Computed values

ZrIrCuIn in F-43m by LDA+SOC => volume per atom 16 A^3/atom
L10 PtV, biaxial ε∥ = +4.5%, (100) plane by HSE12s => computed E_gap 0.0 eV
VBaN3 in #63, 8 GPa by N12 => electronic DOS in a window of about ±0.2 eV centered on the Fermi energy 0.242 states/eV per atom
Ga3AgAs2S2 in #115 by r²SCAN => orientationally averaged effective hole mass (harmonic average) 0.213 m0
tetragonal WO3 in #129, +4.5% [001]/[110] shear strain by QSGW => computed E_gap 2.4 eV [expt.: unstrained WO3 (P21/c): band gap = 2.72 eV]
Cd2YAsO6 in #146 by SevenNet-l3i5+D3(BJ) (machine-learned potential) => volume per atom 12 A^3/atom
FeKO6Cl in #149 by TM => computed E_gap 0.5 eV
Ba2P in #225 by r²SCAN => volume per atom 38 A^3/atom
BiMgCa2As in #36 by r²SCAN => formation energy per atom -1.1 eV per atom
La2Y3LiS8 in P1 by MACE-MPA-0 (machine-learned potential) => formation energy per atom -2.0 eV per atom
CoGe2 in #64 by CHGNet 0.3.0 (machine-learned potential) (remark: without LO-TO splitting) => highest optical phonon frequency at Γ 176 cm-1
NbSb in #198 by optPBE-vdW => electronic DOS in a window of about ±0.2 eV centered on the Fermi energy 0.853 states/eV per atom
Ga2CoNb in #123 by HSE (remark: without LO-TO splitting) => highest optical phonon frequency at Γ 246 cm-1
TlErSe2 in #166 by GGA-PBEsol => density 8.040 g/cm³, mean NN distance 2.934 Å, a 4.129 Å, cell length c 22.23 Å, average nearest-neighbor distance at the 6-coordinate Er site 2.839 Å [expt.: a = 4.107 Å (powder XRD); TlErSe2 (monoclinic): density = 7.56 g/cm³ (X-ray)]
ordered Sn0.375Si0.125Ge0.5 in #38 by GGA-PBEsol => min. optical phonon freq. at Γ (imag. as negative) 38.52 cm-1
ordered Zn0.25Cd0.75Se0.25Te0.75 in #25 by GGA-PBEsol => volume per atom 31 A^3/atom
Cd4Zn2SeTe5 in #156, biaxial ε∥ = -1.5%, (0001) plane by HSE => min. optical phonon freq. at Γ (imag. as negative) 21.09 cm-1
ordered Mg0.5Cd0.25Zn0.25Te in #111 by GGA-PBEsol => formation energy per atom -0.6 eV per atom
SNF in P-421c, at 4 GPa by r²SCAN+D3(BJ) => volume change -13.74 %
YCaC4 in #65 by N12 => electronic DOS in a window of about ±0.2 eV centered on the Fermi energy 0.154 states/eV per atom
MgGa2Te4 in R-3m by rVV10 => min. optical phonon freq. at Γ (imag. as negative) 24.72 cm-1
CuLuSrS3 in #63 by r²SCAN+SOC => formation energy per atom -1.9 eV per atom
InV2 in #139, biaxial ε∥ = -2%, (001) plane by r²SCAN => a 3.121 Å, cell length c 9.559 Å, density 7.729 g/cm³, mean NN distance 2.598 Å, shortest In–neighbor distance in the first coordination shell 2.880 Å, d_max from In to its first coordination shell 3.121 Å
Zr4Rh4BiSb3 in P-43m by GGA-PBEsol => aggregate compressional wave velocity VP 5.099 km s⁻¹, aggregate shear-wave velocity VS 2.692 km s⁻¹, elastic Debye temperature θD 326.7 K